[r²SCAN] ScAlN2 (Pna2_1), -2.25% biaxial strain in the (100) plane: volume per atom = 11.9 Å³ per atom
[GGA-PBE] fcc elemental ruthenium: volume per atom = 13.9 Å³ per atom; vs experimental value: Ru (P63/mmc): volume 13.57 Å³/atom (diffraction)
[GGA-PBEsol] LiTaF3 (P63/mmc), -1.6% uniaxial strain along [1-100]: volume per atom = 17.1 Å³ per atom
[PET-OMat-S (machine-learned potential)] C15 ScAl2 (Fd-3m): volume per atom = 18.2 Å³ per atom
[SCAN] tungsten monophosphide (P-6m2): volume per atom = 14.3 Å³ per atom; vs experimental value: WP (Pnma): volume 14.39 Å³/atom (diffraction)
[DFT-LDA] SnCdSeTe (Pm): volume per atom = 26.3 Å³ per atom
[r²SCAN] WMo2N3 (Cmc2_1): volume per atom = 10.0 Å³ per atom
[r2SCAN+rVV10] Pb2SnNb3O9 (P-3m1): volume per atom = 13.2 Å³ per atom
[MACE-MPA-0 (machine-learned potential)] Ti3VAl2C2 (P3m1), +2% biaxial strain in the (0001) plane: volume per atom = 13.7 Å³ per atom
[PET-MAD-S 1.6 (machine-learned potential)] ReMoO6 (Cmmm), -0.75% biaxial strain in the (100) plane: volume per atom = 14.4 Å³ per atom
[GGA-PBEsol] tetragonal lead(II) titanate: volume per atom = 12.6 Å³ per atom; vs experimental value: volume 12.62 Å³/atom (298 K, diffraction)
[PET-OMAD-S (machine-learned potential)] LaYAl2O6 (Imm2): volume per atom = 10.6 Å³ per atom
[PBE+D3(BJ)] SnSiO4 (I-4): volume per atom = 17.3 Å³ per atom
[GGA-PBE] BaMgTi2O6 (R3m): volume per atom = 12.9 Å³ per atom
[GGA-PBEsol] Pd2PSb2Cl (P2_1): volume per atom = 20.0 Å³ per atom
[SevenNet-0 (machine-learned potential)] CdZnSeTe (Pmm2): volume per atom = 29.6 Å³ per atom